Calculated properties

[r2SCAN] MnAg₂AuS₄ in I-42m, +0.5% biaxial strain in the (001) plane: a-axis length = 5.687 Å, unit-cell parameter c = 10.68 Å, theoretical density = 5.730 g/cm3, mean NN distance = 2.310 Å, minimum distance from Mn to its nearest neighbors = 2.201 Å, distance from Mn to its farthest first-shell neighbor = 2.201 Å
[r2SCAN] MgZr₃N in Pmmm: a-axis length = 3.330 Å, lattice constant b = 4.427 Å, unit-cell parameter c = 6.490 Å, theoretical density = 5.415 g/cm3, mean NN distance = 2.435 Å
[r2SCAN] Sc₂InN₃ in P-3m1: a-axis length = 3.240 Å, unit-cell parameter c = 7.838 Å, theoretical density = 5.751 g/cm3, mean NN distance = 2.266 Å, minimum distance from N to its nearest neighbors = 2.250 Å, distance from N to its farthest first-shell neighbor = 2.318 Å
[HSE06] chalcopyrite silver gallium disulfide in I-42d, +3% biaxial strain in the (110) plane: a-axis length = 5.789 Å, theoretical density = 4.452 g/cm3, mean NN distance = 2.374 Å, minimum distance from Ag to its nearest neighbors = 2.579 Å, distance from Ag to its farthest first-shell neighbor = 2.631 Å, strain component in the direction normal to (110) = -2.420 % [experimental value: unstrained AgGaS2 (chalcopyrite, I-42d): a = 5.763, c = 10.313 Å (single crystal, 298 K, single-crystal x-ray diffraction), density 4.7 g/cm³ (298 K)]